MgZr3Ti2 (space group P4/mmm), neutral Mg vacancy, 24-atom cell
functional: DFT (r2SCAN)
density of states within about 0.4 eV of the Fermi level: 1.126 states/eV per atom

Pd13Te3 (palladium telluride) (space group Fd-3m), Cl_Te center (site 2 of 2), substituted fraction x = 1/6
functional: PET-OMAD-S (machine-learned potential)
substitution energy: 1.88 eV

beta-SnTe, Pd_Sn center, substituted fraction x = 1/16
functional: hybrid DFT (HSE06)
calculated gap between filled and empty levels: 0.000 eV

IrSnS4 (iridium tin sulfide) (space group C2/m), two-dimensional structure, layer count 2
functional: DFT (LDA)
density of states within about 0.2 eV of the Fermi level: 0.614 states/eV per atom

intermetallic Pt3Al2 (space group P6_3/mmc)
functional: vdW-DF2
remark: doubtful: it includes the strain energy of another functional's geometry
energy of formation: -0.79 eV per atom

YScIn4N6 (space group C2/m)
functional: DFT (r2SCAN)
bulk modulus: 184 GPa

Cr8N (space group P42/mnm), (100) surface, 4.1 Å film
functional: hybrid DFT (HSE06)
calculated band gap: 0.00 eV

Ta3W2Mo (space group P2/m), (100) surface, 5.6 Å film
functional: vdW-DF3-opt2
calculated band gap: 0.00 eV

Nb3WMo2 (space group Cm)
functional: HISS
calculated band gap: 0.00 eV

Fe4PtPd2Ni3 (space group P4mm), (110) surface, 3.7 Å film
functional: DFT-PBEsol
work function: 4.89 eV

Y3RhPd2InSn2 (space group Cm), neutral Pd vacancy, 27-atom cell
functional: HISS
density of states within about 0.4 eV of the Fermi level: 0.387 states/eV per atom

Pb4SnSe4Te (space group Cm)
functional: MACE-MPA-0 (machine-learned potential)
energy of formation: -0.52 eV per atom

α-Li2O, H_O center, substituted fraction x = 1/16
functional: hybrid DFT (HSE06)
calculated widest gap near the Fermi level: 6.277 eV
calculated gap between filled and empty levels: 0.000 eV
net spin moment of the cell: 1 μB
largest spin moment on one atom: 0.011 μB
measured: undoped Li2O (Fm-3m): optical gap = 6.6 eV (optical absorption)

intermetallic LaAg3In2 (space group P6_3/mmc)
functional: DFT (r2SCAN)
energy of formation: -0.29 eV per atom

intermetallic V3Cr3Mn2 (space group Pmmm), Va_V (q = 0) center (site 3 of 3), vs. pure elements, 32 atoms/cell
functional: optB86b-vdW
remark: doubtful: it includes the strain energy of another functional's geometry
defect formation energy: 3.78 eV

rhombohedral CrCl3, two-dimensional structure, layer count 2
functional: vdW-DF-cx
ionization potential: 6.60 eV

InB4Sb5 (space group Imm2), (100) slab, slab thickness = 5.6 Å
functional: DFT-PBEsol
work function: 4.66 eV

La6SnGe (space group P4/mmm)
functional: DFT (r2SCAN)
lattice constant a: 4.971 Å
lattice constant c: 9.919 Å

Cd3Ga2HfO8 (space group P1), Ag substituting for Cd (site 3 of 3), 1 in 6
functional: DFT (r2SCAN)
calculated widest gap near the Fermi level: 1.118 eV
calculated gap between filled and empty levels: 0.363 eV

intermetallic FePd3Cu (space group Cmcm), (100) slab, slab thickness = 5.8 Å
functional: hybrid DFT (HSE06)
remark: doubtful: the cells may be in different spin or electronic states, so their differences needn't come from the stated change
net moment: 0.85 μB per atom

intermetallic Sr3Mg2 (space group P4/mbm), K_Sr center (14-fold site), substituted fraction x = 1/24
functional: r2SCAN+SOC
density of states within about 0.4 eV of the Fermi level: 0.987 states/eV per atom

RbIrPoO6 (space group P312)
functional: hybrid DFT (HSE06)
calculated band gap: 0.52 eV

MAX-phase Ti2GaC, Hf_Ti center, substituted fraction x = 1/16
functional: DFT-PBEsol
density of states within about 0.4 eV of the Fermi level: 0.379 states/eV per atom

Ba3Zn2P4 (barium zinc phosphide) (space group C2/m), In_Zn center, substituted fraction x = 1/8
functional: DFT (r2SCAN)
substitution energy: 0.46 eV